DFT results

ZrTe2 [P-3m1], +1% biaxial strain in the (0001) plane; PBE+D3(BJ); average volume per atom: 28.5 A^3/atom
GeSiO4 [P21], +3% biaxial strain in the (001) plane, other dimensions held; DFT-LDA; calculated minimum direct band gap: 4.123 eV
wurtzite beryllium telluride, -1.5% (0001) biaxial strain; PET-OMat-S (machine-learned potential); energy relative to the unstrained structure: 4.544 meV/atom; avg. in-plane stress (+ = tension): -2.221 GPa
strontium nickel iridium oxide Sr3NiIrO6 [No. 167]; GGA-PBEsol; E_form: -1.98 eV per atom
BaSrHfTiO6 [No. 123]; GGA-PBEsol; average electron effective mass: 0.61 m_e
CsCl-type thallium(I) iodide [No. 221]; DFT-LDA; Debye temperature (elastic): 122.7 K [measured: TlI (Cmcm): Debye temperature = 103 K (polycrystal, calorimetric, specific heat at 1.7-20 K)]
2H-silicon carbide [No. 186]; GGA-PBEsol (remark: without LO-TO splitting); highest-frequency Γ mode without LO–TO splitting: 828 cm-1 [measured: SiC (3-layer polytype, F-43m): highest zone-centre phonon = 795 cm⁻¹ (Raman)]
ordered InP0.8As0.2 [No. 119], +0.75% (001) biaxial strain; r²SCAN; average volume per atom: 26.4 A^3/atom
SrZrO3 [Pnma], -0.75% uniaxial strain along [010]; GGA-PBEsol; average volume per atom: 13.6 A^3/atom [measured: unstrained SrZrO3 (Pnma): volume = 13.79 Å³/atom (diffraction)]
ordered AuBr0.5I0.5 [No. 38], -1% (010) biaxial strain; PBE+D3(BJ); a-axis lattice constant: 3.766 Å; lattice parameter b: 7.008 Å; length of lattice vector c: 8.336 Å; calculated density: 9.068 g/cm3; average nearest-neighbor distance ⟨d_NN⟩: 2.608 Å; distance from iodine to the closest atom in its first coordination shell: 2.668 Å
SnSi5C6 [No. 5], +2.4% (100) biaxial strain, out-of-plane dimension fixed; HSE06@PBE; calculated band-gap energy: 2.30 eV
ordered Si0.5Sn0.5 [No. 221]; GGA-PBE; E_form: 0.48 eV per atom